First-principles data

When ZnAg (Pm-3m) is measured, the C11 is 101.9 GPa (ultrasonic pulse-echo data of Matsuo 1980) and the C44 is 54.8 GPa (ultrasonic pulse-echo data of Matsuo 1980). CHGNet 0.3.0 (machine-learned potential) gives beta′-ZnAg (space group No. 221) a shear modulus (Hill average) of 4.38 GPa, a Young's modulus (Hill average) of 12.91 GPa, an elastic constant C11 of 85.66 GPa, an elastic constant C12 of 82.75 GPa, an elastic constant C44 of 8.75 GPa and a Poisson's ratio (Hill average) of 0.474.
r2SCAN meta-GGA predicts that orthorhombic Ta₂O₅ (tantalum oxide) (space group No. 25) (under biaxial strain of -1% in the (001) plane) has a hole mass (harmonic mean over directions) of 1.845 m_e, an energy relative to the unstrained cell of 3.290 meV/atom and a mean in-plane stress, positive in tension of -3.937 GPa.
PW91 gives hexagonal CsSr₂AsCl₂ (space group No. 187) a hole mass (harmonic mean over directions) of 0.740 m_e, a shear modulus (Hill average) of 11.05 GPa, a Young's modulus (Hill average) of 28.60 GPa, an elastic constant C11 of 41.44 GPa and an elastic constant C12 of 19.79 GPa.
HSE06@PBE gives a nanosheet of SnGeBi₄Te₈ (uniaxial strain εyy = +3%, y in-plane and ⊥ shortest lattice vector) a calculated band gap of 0.83 eV.
WC gives orthorhombic SrLaCuO₄ (strontium lanthanum copper oxide) (space group No. 63) (remark: doubtful: it includes the strain energy of another functional's geometry) an energy of formation of -2.31 eV per atom.
r2SCAN meta-GGA predicts that orthorhombic CaBiI (calcium bismuth iodide) (space group No. 69) (6 GPa) (remark: doubtful) has a density of states within about 0.2 eV of the Fermi level of 0.128 states/eV per atom.
DFT (PBE) predicts that monoclinic ZrWSn₂Se₄S₄ (space group No. 12) (remark: doubtful: the average over energy may be far from the value at the Fermi level itself, and can even change the other way) has a density of states within about 0.4 eV of the Fermi level of 0.432 states/eV per atom.
DFT (PBE) predicts that orthorhombic Sc₄InN₅ (scandium indium nitride) (space group No. 71) has a calculated smallest direct gap of 0.810 eV.
MACE-MPA-0+D3(BJ) (machine-learned potential) predicts that trigonal In₈Se₇S (space group No. 156) has a bulk modulus of 28 GPa.
rSCAN gives orthorhombic InGa₂PAs₂ (space group No. 44) (under biaxial strain of -1% in the (001) plane) a calculated band gap of 0.80 eV.
DFT (PBEsol) predicts that HfTiO4 (space group Pc) (-1.6% biaxial strain in the (001) plane) has a volume of 10.5 Å³ per atom.
DFT (PBE) predicts that monoclinic La₃LuO₆ (lanthanum lutetium oxide) (space group No. 8) has a density of 7.225 g/cm³, a mean distance to the nearest neighbour of 2.301 Å, a lattice constant a of 13.68 Å, a lattice constant b of 3.938 Å, a lattice constant c of 6.552 Å and a β of the conventional cell of 116.4 °.